formula & symmetry & case & theory & remark & result & measured \\
\hline
1T-TiSe$_2$ & P-3m1, #164 & - & r2SCANh & - & volume 23.2 Å³ per atom & volume 21.60 Å³/atom (diffraction) \\
triclinic Rb$_2$In$_2$Te$_6$O$_{16}$ & P-1, #2 & geometry: r2SCAN & an optimally tuned hybrid with spin-orbit coupling & - & calculated band gap 5.16 eV & - \\
1T-PtS$_2$ & - & - & r²SCAN & - & volume 20.4 Å³ per atom & volume 18.26 Å³/atom (diffraction) \\
orthorhombic KCN & Pmmn, #59 & - & BEEF-vdW & in the model cell's axes, which needn't be the real crystal's & elastic constant C11 26.0 GPa; elastic constant C12 4.1 GPa; elastic constant C13 17.2 GPa; elastic constant C33 37.3 GPa; elastic constant C44 2.0 GPa; elastic constant C66 4.8 GPa & - \\